DFT results

Task: estimate the r2SCAN+rVV10 result for Pb substituting for In in HfTi2In [P4/mmm] (1 in 8).
Answer: substitution energy 0.35 eV

Task: estimate the r²SCAN result for BaSrGeAs2 [P21].
Answer: mean electron mass 0.52 electron masses

Task: estimate the GGA-PBEsol result for BaIrO5 [P-1].
Answer: bulk modulus 59 GPa

Q: What does GGA-PBEsol give for the (010) surface of Sr2GdO4 [Pbam, no. 55] (15.1 Å film)?
A: The work function is 4.22 eV.

Q: What does r²SCAN give for the (100) surface of In4GaAsSb4 [I-4m2, no. 119] (4.5 Å film)?
A: The mean distance to the nearest neighbour is 2.693 Å, the distance between the film's outermost nuclei is 3.285 Å and the shortest distance between two atoms is 2.586 Å.

Task: estimate the MS-PBEl result for Cu(Ag) in Y4AgIn [P4/mmm, no. 123] (1 in 4) (remark: doubtful: it includes the strain energy of another functional's geometry).
Answer: substitution energy 0.37 eV

Task: estimate the r2SCAN+SOC result for neutral Ga(i) in Zr2GaN [P63/mmc, no. 194] (32-atom cell, from the pure elements) (remark: doubtful).
Answer: defect formation energy -0.12 eV

Task: estimate the DFT-LDA result for YNbSe4 [I41/a, no. 88].
Answer: volume 24.9 Å³ per atom

Task: estimate the r²SCAN result for a neutral Al-on-Ga antisite (site 3 of 4) in Ga2AlN3 [Pm] (24-atom cell).
Answer: mean outward shift of the defect site's first shell of neighbours -0.045 Å and largest shift of a host atom 0.049 Å

Task: estimate the HSE result for B(Si) in Cu2SiS3 [Cmc21, no. 36] (1 in 6).
Answer: calculated widest gap near the Fermi level 2.303 eV and calculated gap between filled and empty levels 0.000 eV
Experimentally, undoped Cu2SiS3 (Cc) has a band gap of 2.56 eV (powder).

Task: estimate the HSE result for the (110) surface of PtPd5Ag4 [P4/mmm] (3.9 Å film) (remark: doubtful: it includes the strain energy of another functional's geometry).
Answer: surface energy 1.28 J/m²

Q: What does r²SCAN give for W(Mo) in β-molybdenum diboride (1 in 8)?
A: The lattice constant a is 3.014 Å, the lattice constant c is 20.87 Å, the mean distance from the doped site to its 10 nearest neighbours is 2.337 Å and the change in volume per atom is 0.010 %.

Task: estimate the GGA-PBEsol result for the (010) surface of Zr2PtGe [P21/m, no. 11] (5.9 Å film).
Answer: work function 3.75 eV

Task: estimate the GGA-PBEsol result for Cs2PbCl2Br2 [I4/mmm, no. 139].
Answer: hole mass (harmonic mean over directions) 0.349 m_e, shear modulus (Hill average) 6.84 GPa, Young's modulus (Hill average) 18.11 GPa, elastic constant C11 42.44 GPa and elastic constant C12 5.38 GPa

Q: What does optB88-vdW give for Ir5RhAl6 [Cmmm, no. 65]?
A: The density of states within about 0.4 eV of the Fermi level is 0.322 states/eV per atom.

Task: estimate the HSE result for neutral Va(P) (site 2 of 2) in B4P2AsSb [R3m, no. 160] (72-atom cell).
Answer: calculated gap between filled and empty levels 0.000 eV

Task: estimate the r²SCAN result for Sc(Co) in B2 CoFe [Pm-3m, no. 221] (3.7% Sc).
Answer: lattice constant a 2.849 Å, mean distance from the doped site to its 8 nearest neighbours 2.553 Å and change in volume per atom 1.121 %

Q: What does r²SCAN give for Pb substituting for In in CaYAgIn [F-43m] (1 in 8)?
A: The density of states within about 0.4 eV of the Fermi level is 0.460 states/eV per atom.

Q: What does r²SCAN give for neutral Va(Zr) in Zr2Co6B [Fm-3m, no. 225] (36-atom cell)?
A: The density of states within about 0.4 eV of the Fermi level is 0.600 states/eV per atom, the spin polarisation near the Fermi level is -70.66 %, the net spin moment of the cell is 15.08 μB and the largest spin moment on one atom is 0.957 μB.

Q: What does r2SCAN+D3(BJ)-ATM give for neutral Mg(Sn) in MgSnSi2O6 [C2/c, no. 15] (60-atom cell, from the pure elements)?
A: The defect formation energy is -2.82 eV.

Task: estimate the r²SCAN result for VW2Ge3Si3 [I4mm, no. 107].
Answer: density of states within about 0.4 eV of the Fermi level 0.265 states/eV per atom

Q: What does r²SCAN give for Cl(O) (4-fold site) in RhPt2ZnO6 [Cmmm, no. 65] (1 in 18)?
A: The lattice constant a is 7.264 Å, the lattice constant b is 10.09 Å, the lattice constant c is 3.137 Å, the mean distance from the doped site to its 4 nearest neighbours is 2.335 Å and the change in volume per atom is 3.507 %.

Task: estimate the r2SCAN+D3(BJ) result for Mg4Zn8S11N [Cm, no. 8].
Answer: calculated widest gap near the Fermi level 2.839 eV and calculated gap between filled and empty levels 0.000 eV

Q: What does HSE give for monoclinic hafnia?
A: The calculated smallest direct gap is 5.795 eV.
In experiments on it, the smallest direct gap is 5.61 eV (monoclinic, powder, 300 K, diffuse reflectance).

Q: What does GGA-PBEsol give for P(C) (6-fold site) in CsC [Pnma, no. 62] (1 in 16)?
A: The substitution energy is 0.33 eV.

Q: What does rVV10 give for an isolated sheet of Tl2ZrBr6 [R-3, no. 148] (3 layers)?
A: The calculated smallest direct gap is 2.535 eV.

Task: estimate the BLYP result for the (11-20) surface of Ru2Co [P-6m2] (7.9 Å film).
Answer: density of states within about 0.2 eV of the Fermi level 1.468 states/eV per atom, spin polarisation near the Fermi level -17.28 % and largest spin moment on one atom 1.664 μB

Task: estimate the HSE result for a neutral O vacancy (site 3 of 4) in Al2V2O7 [C2/c] (44-atom cell, from the pure elements) (remark: doubtful: it includes the strain energy of another functional's geometry).
Answer: defect formation energy 4.62 eV

Task: estimate the HISS result for CaPt2GeSi [P4/nmm, no. 129].
Answer: density of states within about 0.4 eV of the Fermi level 0.340 states/eV per atom

Q: What does HSE give for O substituting for P in LaNiP [P63/mmc] (1 in 12)?
A: The density of states within about 0.4 eV of the Fermi level is 0.268 states/eV per atom.

Task: estimate the MS-PBEl result for Ga(Sn) in CaMn2SnO6 [R3, no. 146] (1 in 4) (remark: doubtful: it includes the strain energy of another functional's geometry).
Answer: substitution energy -0.11 eV

Q: What does r2SCAN+rVV10 give for Ta4CoAl [P4/mcc, no. 124]?
A: The volume is 16.2 Å³ per atom.